DFT results

At the LDA level, rhombohedral HfNbCN (space group No. 160) shows a mass per unit volume of 11.15 g cm⁻³, a mean NN distance of 2.217 Å, a lattice constant a of 3.148 Å, a length of lattice vector c of 15.49 Å and an average of the 6 shortest interatomic distances from the Nb site of 2.222 Å.

According to PBE, Cd2AsCl (space group P3m1) (-3.6% biaxial strain in the (0001) plane, other dimensions held) (remark: without LO-TO splitting) has a highest-frequency Γ mode without LO–TO splitting of 240 1/cm.

According to PBEsol, tetragonal SrMg$_2$N$_2$ (space group No. 99) (-0.5% uniaxial strain along [100]) has a m$_e$* of 0.23 mₑ.

At the PBE level, rhombohedral CsO$_3$Cl (space group No. 160) (-1.5% biaxial strain in the (11-20) plane) shows a mean atomic volume of 21 Å³/atom. Experimentally, unstrained CsO3Cl (R3m) has a volume of 19.67 Å³/atom (298 K, diffraction).

According to PET-OMat-S+D3(BJ) (machine-learned potential), CaF2 (space group Fm-3m) (+2.4% biaxial strain in the (001) plane, other dimensions held) has a strain energy per atom of 9.504 meV/atom and a ⟨σ$_∥$⟩ (tension positive) of 4.392 GPa.

At the PBEsol level, orthorhombic NaLiCo$_2$O$_4$ (space group No. 25) shows a mean atomic volume of 9 Å³/atom.

At the PBEsol level, hexagonal Ta$_2$InSnS$_4$ (space group No. 187) (+1.5% uniaxial strain along [0001]) shows a mean ε$_{trans}$ of -0.135 %.

According to PBEsol, hexagonal zirconium monophosphide (space group No. 194) has a formation energy from the elements of -1.5 eV/atom.

According to PBE+D3(BJ), ZrS2 (space group P-3m1) has a mean atomic volume of 22 Å³/atom.

At the RPBE level, tetragonal BaSrZr$_2$O$_6$ (space group No. 123) (remark: doubtful: it includes the strain energy of another functional's geometry) shows a formation energy from the elements of -3.1 eV/atom.

At the PBEsol level, cubic Zn$_4$SeS$_3$ (space group No. 215) (at 10 GPa) shows a static relative permittivity of 8.

At the r²SCAN level, a 2D slab of carbon (+2% biaxial strain in its plane) shows a mean NN distance of 1.447 Å, a height difference Δz between the highest and lowest atoms of 0.000 Å, a minimum first-shell distance around C of 1.447 Å and a longest C–neighbour distance in the first coordination sphere of 1.447 Å.

At the rev-vdW-DF2 level, orthorhombic Sn$_2$TiTaO$_6$ (space group No. 25) shows a formation energy from the elements of -2.4 eV/atom.

According to PBE, tetragonal FeCo$_2$Cu (space group No. 123) has a net magnetization of 1.5 Bohr magnetons per atom.

At the PBE+D3(BJ) level, wurtzite InP (space group P63mc) (+2% biaxial strain in the (0001) plane) shows a lowest optical phonon frequency at Γ (imaginary shown as negative) of 49.11 1/cm.

At the WC level, tetragonal Fe$_9$Ga$_2$Al (space group No. 139) shows a net magnetization of 1.6 Bohr magnetons per atom.

According to PBE+D3(BJ), trigonal NbPBr (space group No. 156) (on the lattice of NbAsBr) has a mean NN distance of 2.554 Å and an average of the 3 shortest interatomic distances from the P site of 2.463 Å.

According to r²SCAN, hexagonal columbium carbide (space group No. 194) has a lowest optical phonon frequency at Γ (imaginary shown as negative) of 238.4 1/cm.

According to GW (G0W0 from PBE), hexagonal YSeH (space group No. 187) (+2.4% uniaxial strain along [11-20]) has a theoretical direct band gap of 2.808 eV.

According to PBE, Hg2MgSeTe2 (space group I-4m2) has a mass per unit volume of 6.180 g cm⁻³, a mean NN distance of 2.777 Å, a lattice constant a of 4.602 Å, a length of lattice vector c of 19.27 Å and an average of the 4 shortest interatomic distances from the Mg site of 2.809 Å.

At the PET-OMat-S (machine-learned potential) level, ZrGeSi2O8 (space group P2/m) (-2% biaxial strain in the (100) plane) shows a strain energy per atom of 9.795 meV/atom and a ⟨σ$_∥$⟩ (tension positive) of -8.338 GPa.

According to PBE+D3(BJ), hexagonal ZrMoS$_4$ (space group No. 187) (+0.8% uniaxial strain along [0001]) has a mean ε$_{trans}$ of -0.030 %.

At the r²SCAN level, orthorhombic Sr$_2$NiGaO$_5$ (space group No. 46) shows a maximum site-projected spin moment of 1.250 μB.

According to PBEsol, β-tin elemental silicon (space group No. 141) (+1.5% uniaxial strain along [110]) (remark: without LO-TO splitting) has a highest-frequency Γ mode without LO–TO splitting of 330 1/cm. When unstrained Si (diamond cubic, Fd-3m) is measured, the highest zone-centre phonon is 520 cm⁻¹ (single crystal, micro-Raman).